Computed values

With PET-OMAD-S (machine-learned potential), we obtain for cubic Laves phase Au2Pb (+1.6% biaxial (001) strain at constant perpendicular cell length) a total energy per atom referenced to zero strain of 6.256 meV/atom and an average of the two in-plane principal stresses (tension taken as positive) of 2.889 GPa. With DFT-LDA, we obtain for ordered PbS0.4Se0.6 in R-3m a mean atomic volume of 26 Å³ per atom. Calculations on TaSi7C8 in R3m with MACE-MPA-0 (machine-learned potential) yield a mean atomic volume of 11 Å³ per atom. Calculations on ordered Hf0.75Ti0.25N in R-3m (+2.4% biaxial strain parallel to (10-10)) with PW91 yield a N(E) within ~0.2 eV of EF of 0.347 states/eV per atom. With rigid-ion Morse (force field), we obtain for Ba2TiSnO6 in P4mm (+3% axial strain along [110] at fixed cross-section) (remark: doubtful) a total energy per atom referenced to zero strain of 8.296 meV/atom and a uniaxial stress (+ tensile, − compressive) of 6.265 GPa. Calculations on rutile TiO2 in P42/mnm (+2.4% biaxial (110) strain at constant perpendicular cell length) with GGA-PBEsol (remark: doubtful) yield an electron band mass of 0.92 m_e. When unstrained TiO2 (anatase, I41/amd) is measured, the electron mass is 1 m_e (single crystal). With r²SCAN, we obtain for ordered GaTe0.5S0.5 in R-3m (-0.5% biaxial strain parallel to (10-10)) a mean atomic volume of 21 Å³ per atom. With GGA-PBE, we obtain for GaN a single-crystal elastic constant C33 of 354.2 GPa, a single-crystal elastic constant C44 of 89.33 GPa, a VRH Poisson's ratio of 0.245, a HV (empirical estimate) of 15.78 GPa, a polycrystalline longitudinal sound velocity of 7.241 km s⁻¹ and a S-wave velocity of the polycrystalline material of 4.205 km s⁻¹. When GaN (P63mc) is measured, the C33 is 398 GPa (wurtzite, single crystal, bulk), the C44 is 101 GPa (wurtzite), the Poisson's ratio is 0.18 (single crystal, 298 K), the nanoindentation hardness is 15.5 GPa (wurtzite, 300 K), the longitudinal speed of sound is 7.8 km/s (from the single-crystal elastic constants) and the transverse speed of sound is 4.44 km/s (from the single-crystal elastic constants). With GGA-PBE, we obtain for Cd3In2GeO8 in Cm a hole effective mass (harmonic mean over directions) of 3.709 m_e. With LAK, we obtain for Ba3Zr2O7 in I4/mmm (remark: doubtful: it includes the strain energy of another functional's geometry) a formation enthalpy of -3.5 eV atom⁻¹. With GGA-PBE, we obtain for Fe6Co6PtNi in P4mm (uniaxially strained by +3% along [100]) a mean atomic volume of 12 Å³ per atom. With r²SCAN, we obtain for PtPd2IrSi4 in Pm a formation enthalpy of -0.6 eV atom⁻¹. With GW (G₀W₀@LDA), we obtain for HfO2 in P42/nmc (+1.5% biaxial strain parallel to (001)) a calculated energy band gap of 6.2 eV. Experiment gives unstrained HfO2 (phase not stated) a band gap of 6.0 eV. Calculations on a 2D sheet of TaWMo2Se8 with r²SCAN yield a vacuum work function of 5.5 eV. With SevenNet-l3i5 (machine-learned potential), we obtain for ordered In0.625Ga0.375Te in C2 a mean atomic volume of 33 Å³ per atom. With PBE+D3(BJ), we obtain for SrH4O3 in Pmc21 (+1.6% biaxial strain parallel to (100)) a total energy per atom referenced to zero strain of 0.779 meV/atom and an average of the two in-plane principal stresses (tension taken as positive) of 1.236 GPa.